Calculated properties

## tetragonal Sr<sub>2</sub>Zn<sub>4</sub>Ga<sub>3</sub>Sn in P-4m2, +2.4% biaxial strain in the (110) plane
r2SCAN results
average volume per atom: 22 Å^3/atom

## rhombohedral PbBi<sub>2</sub>HfO<sub>6</sub> in R3
r2SCAN results
volumetric mass density: 9.533 g/cc
average nearest-neighbor distance: 2.176 Å
unit-cell edge length a: 6.032 Å
Pb-site bond length averaged over the 6 nearest neighbours: 2.542 Å

## hexagonal MgPbSSe in P-6m2, +1.6% biaxial strain in the (0001) plane
PBEsol results
lowest optical phonon frequency at Γ (imaginary shown as negative): 35.16 1/cm

## monoclinic Li<sub>2</sub>HgGeS<sub>3</sub>Se in Cc
SevenNet-0 (machine-learned potential) results
transverse acoustic velocity v<sub>T</sub> in polycrystalline form: 1.720 km s⁻¹
elastic Debye temperature θ<sub>D</sub>: 200.8 K

## tetragonal KV<sub>2</sub>S<sub>2</sub>O in P4/mmm, -0.8% biaxial strain in the (001) plane
PBEsol results
average volume per atom: 17 Å^3/atom

## Mg3RuPd2InPb2 in Amm2, on the lattice of Mg3RuPd2InGe2
PBEsol results
incompressibility: 167 GPa

## BN in P-6m2, +3% uniaxial strain along [1-100], other dimensions held
DD-r²SCANH results
calculated band gap: 6.5 eV
expt.: unstrained BN (P-6m2): optical gap = 6.04 eV (deep-UV cryogenic micro-photoluminescence of the exciton)

## LaAuZn2Si in Imm2
PBEsol results
density of states within about 0.2 eV of the Fermi energy: 0.354 states/eV per atom